At the r2SCAN0 level, HgAg₂GeS₃Te (space group Cm) (+3% biaxial strain in the (001) plane) (remark: doubtful) shows a computed band gap of 1.63 eV.

In the lab, GaSe (P63/mmc) shows a band gap of 2.0 eV. According to r2SCAN+D3(BJ)-ATM, 2H beta-GaSe has a computed band gap of 1.45 eV.

According to LDA, lithium mercury iodide (Li₂HgI₄) (space group P4̄2m) has a computed band gap of 1.42 eV.

According to mTASK, SnSiO4 (space group C2221) has a computed band gap of 5.31 eV.

According to PBE0, ScLaNa₂SeS₃ (space group Pm) (on the lattice of Na2YScSeS3) has a computed band gap of 3.26 eV.

At the HSE level, Ca₄PBiBr₂ (space group P2/m) shows a computed band gap of 1.31 eV.

According to r2SCAN0, In₂Sc₂Se₅S (space group Cm) has a computed band gap of 2.39 eV.

According to HSE, intermetallic ScCo₂Al (space group Fm3̄m) (on the lattice of ScCo2Sn) has a computed band gap of 0.00 eV.

According to HSE, Ba2CN2BrCl (space group Cm) has a computed band gap of 5.06 eV.

According to HSE, barium hafnium zirconium nitride (Ba₂HfZrN₄) (space group I4̄) has a computed band gap of 3.14 eV.

At the GW (G₀W₀@HSE06) level, VNO₅ (space group P4/nmm) shows a computed band gap of 3.49 eV.

According to HSE, ZrTiB4 (space group Immm) has a computed band gap of 0.00 eV.

At the revPBE0 level, scandium yttrium sulfide (ScYS₃) (space group R3c) shows a computed band gap of 3.76 eV.

According to HSE, AuSiAs (space group R3m) has a computed band gap of 1.33 eV.

According to DSH, indium aluminum phosphide (InAl₂P₃) (space group I4̄m2) (+3% uniaxial strain along [001]) has a computed band gap of 2.24 eV.

According to HSE12+SOC, zinc mercury tin oxide (ZnHgSn₂O₆) (space group R3) (on the lattice of ZnHgPb2O6) has a computed band gap of 1.97 eV.

According to HSE, zirconium titanium niobium nitride (ZrTi₂NbN₄) (space group R3m) has a computed band gap of 0.00 eV.

At the HSE level, W8Hg (space group I4/mmm) (on the lattice of Ta8Hg) shows a computed band gap of 0.00 eV.

Experiment gives GeS2 (amorphous) an optical gap of 3.15 eV. According to TM, GeS2 (space group Pnnm) has a computed band gap of 0.00 eV.

According to HSE, intermetallic Au₂LiZn₄ (space group R3̄m) has a computed band gap of 0.00 eV.

According to rev-vdW-DF2, NbSe2I2 (space group C2/m) has a computed band gap of 0.84 eV.

At the GGA-PBEsol level, ZnPbCd₂STe₃ (space group Amm2) (remark: doubtful: the gap is so narrow that the bands may be crossed or inverted) shows a computed band gap of 0.12 eV.

According to r²SCAN, Hg₃SSe₂ (space group P3m1) (-0.8% uniaxial strain along [11-20]) has a computed band gap of 0.00 eV.

According to DD-r2SCANH+SOC, SrGeF6 (space group Fm-3m) (+1.2% biaxial strain in the (111) plane) has a computed band gap of 13.43 eV.